Calculated properties

Crystal, Symmetry, Case, Method, Remark, Result, experimental value
Pt2Mo-type MoNi2, -, -, MACE-MPA-0 (machine-learned potential), -, volume 12.4 Å3/atom, -
rubidium aluminate (RbAlO2), "Pna2_1, no. 33", "(100) surface plane, film 8.5 angstroms in thickness", MACE-MPA-0 (machine-learned potential), -, surface energy γ 0.68 J/m², -
Cd3Zn3S5Se, "P3m1, no. 156", "neutral Cd monovacancy (VCd) (site 2 of 3), supercell size: 36 atoms", DFT (PBEsol), "doubtful: the moment doesn't fit the electron count, so bands are partly filled on this k-mesh", total magnetic moment per cell 0.587 Bohr magnetons; largest atomic spin magnetic moment 0.077 Bohr magnetons, -
Zr2GeSiO8, Cmm2, "neutral O vacancy (site 2 of 4), 24-atom cell, from the pure elements", DFT-LDA, doubtful: it includes the strain energy of another functional's geometry, E_form 4.12 eV, -
MgGeO3, C2/m, -, DFT (PBEsol), -, bulk modulus 128 GPa, "MgGeO3 (ilmenite, R-3): bulk modulus 195 GPa (diamond-anvil powder XRD)"
CoNiSi4, "R-3m, no. 166", "Ir replacing Ni (IrNi), 1 in every 4 substituted", r2SCAN meta-GGA, -, DOS near EF (about ±0.4 eV) 0.205 states/eV per atom, -
IrSbS, "Pmn2_1, no. 31", "(010) surface plane, film 9.8 angstroms in thickness", DFT (PBE), doubtful: it includes the strain energy of another functional's geometry, surface energy γ 1.60 J/m², -
Be2Si2As3P, Pm, "Sb substituting for Si (next to 2 As and 2 P), 1 in 8", DFT (PBEsol), -, unit-cell edge length a 6.446 Å; lattice parameter b 3.766 Å; c lattice constant 6.503 Å; avg. dopant–NN distance (4 neighbors) 2.625 Å; change in cell volume per atom 2.371 %, -
MgScAlO4, "R3m, no. 160", "(11-20) surface plane, film 4.9 angstroms in thickness", DFT (PBE), -, surface energy γ 1.31 J/m², -
BiSb3S2Te4, Cm, "(010) surface, 4.2 Å film", DFT (PBE), -, surface energy γ 0.12 J/m², -
BaCaZr2O6, Fm-3m, -, DFT (PBE), -, bulk modulus 153 GPa, -
B27 titanium monosilicide, -, "neutral Ti monovacancy (VTi), 32-atom host supercell, Si-rich regime", DFT (PBEsol), -, E_form 1.77 eV, -
TiPI, P3m1, "sheet, 2 layers", r2SCAN meta-GGA, doubtful, ionization potential (IP) 3.92 eV, -
Janus SnSSe, -, -, r²SCAN+D3(BJ), -, calculated band gap 1.23 eV, "SnSSe (alloy, P-3m1): band gap 1.59 eV (nanostructure, diffuse reflectance)"
ordered Cd0.2Zn0.8Te, "R3m, no. 160", "(11-20) surface plane, film 6.5 angstroms in thickness", DFT (PBEsol), -, surface energy γ 0.33 J/m², -
BiSb3Se2Te4, "Cm, no. 8", "(010) surface plane, film 8.4 angstroms in thickness", DFT (PBE), -, average nearest-neighbor distance ⟨dNN⟩ 2.743 Å; slab thickness between the outermost nuclei 8.852 Å; minimum interatomic distance 2.564 Å, -
ordered Si0.5Sn0.5, "Amm2, no. 38", "(010) surface plane, 6.4 Å layer with hydrogen surface passivation", DFT (PBE), -, film thickness t between the outermost non-hydrogen atom centers 4.350 Å; minimum interatomic distance excluding H atoms 2.359 Å, -
ordered Mg0.5Zn0.5O, "Cmmm, no. 65", "neutral O monovacancy (VO) (site 1 of 2), 32-atom supercell, referenced to the pure elements", SevenNet-l3i5+D3(BJ) (machine-learned potential), -, E_form 5.19 eV, -
Heusler TiRu2Al, -, "Zn replacing Al (ZnAl), 1 in every 8 substituted", DFT-LDA, -, ΔE_sub 1.73 eV, -
C, Fd-3m, -, DFT (PBE), -, volume 5.7 Å3/atom, "volume 5.67 Å³/atom (313 K, diffraction)"
cubic boron phosphide, -, "(110) surface plane, film 8.0 angstroms in thickness", SCAN, doubtful: it includes the strain energy of another functional's geometry, surface energy γ 2.16 J/m², -
orthorhombic MgSiN2, Pna21, "(100) surface, 7.9 Å film", PBE0@PBE, -, calculated minimum direct band gap 4.277 eV, "MgSiN2 (Pna21): smallest direct gap 6.35 eV (film, optical transmittance)"
W2Re2S4TeSe3, Pm, -, DFT (PBE), doubtful: it includes the strain energy of another functional's geometry, formation energy -0.37 eV/atom, -
MgZn3SnSiO8, "R3m, no. 160", -, r2SCAN meta-GGA, -, electron effective mass m* 0.29 m_e, -
CaAu2Cd, "Fm-3m, no. 225", "(110) surface plane, film 4.9 angstroms in thickness", r2SCAN meta-GGA, doubtful, DOS near EF (about ±0.2 eV) 0.340 states/eV per atom, -
orthorhombic barium chloride, -, "(010) surface plane, film 4.7 angstroms in thickness", DFT (PBE), -, electron affinity χ 2.12 eV, -
K2Te, Immm, "Bi substituting for Te, under +1% of biaxial strain in the (110) plane, 1 in 8", vdW-DF-cx, -, total magnetic moment per cell 1.001 Bohr magnetons; largest atomic spin magnetic moment 0.459 Bohr magnetons, -
Pb3Sn, "P6_3/mmc, no. 194", "(0001) surface plane, film 14.1 angstroms in thickness", r2SCAN meta-GGA, -, DOS near EF (about ±0.2 eV) 0.697 states/eV per atom, -
PdPBr, "P2_12_12_1, no. 19", -, revPBE, doubtful: it includes the strain energy of another functional's geometry, formation energy -0.11 eV/atom, -
InAl4P3As2, "Cm, no. 8", -, PBE+D4, doubtful, electron effective mass m* 0.35 m_e, -
SnPtS2Se2, "P2/m, no. 10", "free-standing 2D crystal, number of layers: 2", r²SCAN+rVV10, -, calculated minimum direct band gap 1.476 eV, -
LaPd2Sb2, "P4/nmm, no. 129", "neutral Sb monovacancy (VSb) (4-fold site), supercell size: 30 atoms", DFT (PBEsol), -, mean radial displacement of the defect's first coordination shell (positive outward) -0.040 Å; largest atomic shift in the host crystal 0.134 Å, -